1. Ba₄Zn₃Fe₂Si₃O₁₆ (P2₁): r²SCAN volume 15 Å³ per atom
2. MgInO₂ (R-3m): r²SCAN volume 14 Å³ per atom
3. Ti12W16C19 (R3m): r²SCAN volume 11 Å³ per atom
4. LiCa₃OsO₆ (R-3c): r²SCAN volume 12 Å³ per atom [experiment: volume = 12.17 Å³/atom (290 K, diffraction)]
5. Ba₄ScCrRu₂O₁₂ (P4/mmm): r²SCAN volume 13 Å³ per atom
6. MgHf₃ (P4/nmm), non-spin-polarized: r²SCAN volume 22 Å³ per atom
7. Cu₂Au₅Al (Pbam): r²SCAN volume 16 Å³ per atom
8. Fe₄Be₃Si (I4/mcm): GGA-PBEsol volume 9 Å³ per atom
9. Zr₃Nb₂PtSn₂ (I4/m): r²SCAN volume 20 Å³ per atom
10. CoNi₆Ga (P-6m2): r²SCAN volume 11 Å³ per atom
11. Sc₂RhO₅ (C2/c): HSE volume 12 Å³ per atom
12. Pr₂Co₁₂P₇ (P-6): r²SCAN volume 12 Å³ per atom
13. CsLaFe₁₂O₂₀ (F23): HSE volume 15 Å³ per atom
14. Ti₂Nb₃Fe₁₀Sn₅ (I4/mmm): r²SCAN volume 15 Å³ per atom
15. AsSe₂ (C2): r2SCAN+rVV10 volume 27 Å³ per atom
16. Ca₂Cu₂Te₃ (C2/m): r²SCAN volume 27 Å³ per atom
17. TiTaB4 (P6/mmm): r²SCAN volume 9 Å³ per atom
18. CaHg₂O₃ (P6₃/mcm): r²SCAN volume 17 Å³ per atom
19. V₂CoGeSb (P-6m2): r²SCAN volume 16 Å³ per atom
20. CaCoCrVSe₆ (P1): r²SCAN volume 21 Å³ per atom
21. Sr2InAlO5 (P-1): r²SCAN volume 14 Å³ per atom
22. MgIn₂Ga (P4/mmm): r²SCAN volume 22 Å³ per atom
23. ThNi2Rh3 (P6/mmm): r²SCAN volume 16 Å³ per atom
24. NbMo₃Fe₄Si₃P (Pm): r²SCAN volume 13 Å³ per atom